DFT-PBEsol gives B33 ZrNi in Cmcm a D(E) averaged from about 0.2 eV below to about 0.2 eV above E_F of 0.684 states/eV per atom, a mean carrier speed at the Fermi energy of 3.144 10⁵ m/s, a free-carrier plasma energy averaged over all directions of 3.710 eV and an orientation-averaged ρλ product of 14.28 10⁻¹⁶ Ω m².

WC gives Lu (lutecium) in P63/mmc, no. 194 (+2% strain applied along the [0001] axis) a D(E) averaged from about 0.2 eV below to about 0.2 eV above E_F of 1.678 states/eV per atom and a mean carrier speed at the Fermi energy of 3.143 10⁵ m/s.

SCAN gives RuIrSi2 in P4/mmm, no. 123 (same cell size and shape as RuCoSi2) a D(E) averaged from about 0.2 eV below to about 0.2 eV above E_F of 0.536 states/eV per atom and a mean carrier speed at the Fermi energy of 4.064 10⁵ m/s.

DFT-PBE predicts that Ru3Al in Immm, no. 71 has a D(E) averaged from about 0.2 eV below to about 0.2 eV above E_F of 0.931 states/eV per atom and a mean carrier speed at the Fermi energy of 3.175 10⁵ m/s.

DFT-PBEsol gives CaF2-type PtGa2 a D(E) averaged from about 0.2 eV below to about 0.2 eV above E_F of 0.378 states/eV per atom, a mean carrier speed at the Fermi energy of 10.62 10⁵ m/s, a Hill shear modulus of 22.76 GPa, an aggregate Young's modulus Y (VRH) of 64.49 GPa, a second-order elastic constant C11 of 150.3 GPa and a second-order elastic constant C12 of 118.8 GPa.

revPBE gives Zr3Hf in Pm-3m, no. 221 a D(E) averaged from about 0.2 eV below to about 0.2 eV above E_F of 1.529 states/eV per atom and a mean carrier speed at the Fermi energy of 4.211 10⁵ m/s.

DFT-PBE predicts that Zn3Au in Fm-3m, no. 225 has a D(E) averaged from about 0.2 eV below to about 0.2 eV above E_F of 0.231 states/eV per atom and a mean carrier speed at the Fermi energy of 13.73 10⁵ m/s.

DFT (LDA) gives PbSe2 (lead diselenide) in P42/mnm, no. 136 a D(E) averaged from about 0.2 eV below to about 0.2 eV above E_F of 0.894 states/eV per atom.

DFT-r2SCAN predicts that LaRu2Si2 in I4/mmm, no. 139 has a D(E) averaged from about 0.2 eV below to about 0.2 eV above E_F of 0.390 states/eV per atom, a free-carrier plasma energy averaged over all directions of 4.171 eV, an in-plane Drude plasma frequency of 3.371 eV, a bare c-axis plasma frequency ω_p,c of 5.427 eV, an orientation-averaged ρλ product of 17.02 10⁻¹⁶ Ω m² and a basal-plane ρλ of 25.28 10⁻¹⁶ Ω m².

DFT-r2SCAN predicts that A15 trivanadium silicide in Pm-3n, no. 223 has a D(E) averaged from about 0.2 eV below to about 0.2 eV above E_F of 1.407 states/eV per atom.

DFT-PBEsol predicts that CaRu2As2 in I4/mmm, no. 139 has a D(E) averaged from about 0.2 eV below to about 0.2 eV above E_F of 0.302 states/eV per atom, a Hill shear modulus of 62.18 GPa, an aggregate Young's modulus Y (VRH) of 158.1 GPa, a second-order elastic constant C11 of 236.8 GPa, a second-order elastic constant C12 of 94.44 GPa and a second-order elastic constant C13 of 65.27 GPa.

WC gives face-centered cubic hafnium metal a D(E) averaged from about 0.2 eV below to about 0.2 eV above E_F of 1.410 states/eV per atom, a mean carrier speed at the Fermi energy of 4.895 10⁵ m/s, a free-carrier plasma energy averaged over all directions of 6.718 eV and an orientation-averaged ρλ product of 5.804 10⁻¹⁶ Ω m².

DFT (LDA) predicts that HfTiN2 in P-6m2, no. 187 has a D(E) averaged from about 0.2 eV below to about 0.2 eV above E_F of 0.265 states/eV per atom.

DFT-r2SCAN predicts that TiWCN in P4/mmm, no. 123 has a D(E) averaged from about 0.2 eV below to about 0.2 eV above E_F of 0.450 states/eV per atom, a free-carrier plasma energy averaged over all directions of 8.391 eV, an in-plane Drude plasma frequency of 8.129 eV, a bare c-axis plasma frequency ω_p,c of 8.891 eV, an orientation-averaged ρλ product of 5.655 10⁻¹⁶ Ω m² and a basal-plane ρλ of 6.038 10⁻¹⁶ Ω m².

DFT (LDA) predicts that MgCu2-type CaAl2 has a D(E) averaged from about 0.2 eV below to about 0.2 eV above E_F of 0.475 states/eV per atom.

DFT-PBEsol predicts that Cu in Fm-3m (at 16 GPa) has a D(E) averaged from about 0.2 eV below to about 0.2 eV above E_F of 0.284 states/eV per atom, a mean carrier speed at the Fermi energy of 11.12 10⁵ m/s, a free-carrier plasma energy averaged over all directions of 9.425 eV and an orientation-averaged ρλ product of 6.187 10⁻¹⁶ Ω m². In the lab, Cu (Fm-3m) at ambient pressure shows a plasma energy of 8.76 eV (Drude fit to optical data).

DFT (LDA) gives In2AlN2As in I-4m2, no. 119 a D(E) averaged from about 0.2 eV below to about 0.2 eV above E_F of 0.121 states/eV per atom.

DFT-PBEsol predicts that hcp elemental magnesium in P63/mmc, no. 194 has a D(E) averaged from about 0.2 eV below to about 0.2 eV above E_F of 0.376 states/eV per atom, a mean carrier speed at the Fermi energy of 9.939 10⁵ m/s, a Hill shear modulus of 20.06 GPa, an aggregate Young's modulus Y (VRH) of 51.17 GPa, a second-order elastic constant C11 of 65.70 GPa and a second-order elastic constant C12 of 27.30 GPa. Measurements on Mg (P63/mmc) find a shear modulus of 17 GPa (hcp), a Young's modulus of 45 GPa (hexagonal), a C11 of 59.7 GPa (experimental value quoted from the AIP Handbook) and a C12 of 26.2 GPa (experimental value quoted from the AIP Handbook).

DFT-PBEsol predicts that Zr2Ni in I4/mcm (+2.4% uniaxial strain along [100], other dimensions held) has a D(E) averaged from about 0.2 eV below to about 0.2 eV above E_F of 1.069 states/eV per atom, a free-carrier plasma energy averaged over all directions of 3.249 eV, an orientation-averaged ρλ product of 12.56 10⁻¹⁶ Ω m², a strain-induced change in total energy of 5.613 meV atom⁻¹ and a σ_uniaxial (tensile > 0) of 3.993 GPa.

DFT-r2SCAN predicts that fluorite-type cobalt disilicide in Fm-3m, no. 225 (uniaxial ε_[110] = +2%, ε_⊥ = 0) has a D(E) averaged from about 0.2 eV below to about 0.2 eV above E_F of 0.330 states/eV per atom, a mean carrier speed at the Fermi energy of 7.667 10⁵ m/s, a strain-induced change in total energy of 4.965 meV atom⁻¹ and a σ_uniaxial (tensile > 0) of 6.263 GPa.

DFT (LDA) predicts that CsCl-type MgLa (+2% strain applied along the [001] axis) has a D(E) averaged from about 0.2 eV below to about 0.2 eV above E_F of 0.951 states/eV per atom, a mean carrier speed at the Fermi energy of 3.949 10⁵ m/s, a strain-induced change in total energy of 0.766 meV atom⁻¹ and a σ_uniaxial (tensile > 0) of 0.456 GPa.

RPBE predicts that cubic rhenium(VI) oxide in Pm-3m, no. 221 (remark: doubtful) has a D(E) averaged from about 0.2 eV below to about 0.2 eV above E_F of 0.237 states/eV per atom.

DFT-r2SCAN gives Ca3SiN in Pm-3m, no. 221 (same cell size and shape as Ca3GeN) a D(E) averaged from about 0.2 eV below to about 0.2 eV above E_F of 0.731 states/eV per atom.

DFT-r2SCAN predicts that fluorite-type PtAl2 in Fm-3m (+0.8% biaxial strain in the (110) plane) has a D(E) averaged from about 0.2 eV below to about 0.2 eV above E_F of 0.377 states/eV per atom, a mean carrier speed at the Fermi energy of 10.30 10⁵ m/s, a free-carrier plasma energy averaged over all directions of 8.151 eV, an orientation-averaged ρλ product of 8.197 10⁻¹⁶ Ω m², a strain-induced change in total energy of 1.328 meV atom⁻¹ and an average in-plane stress (tensile positive) of 1.483 GPa.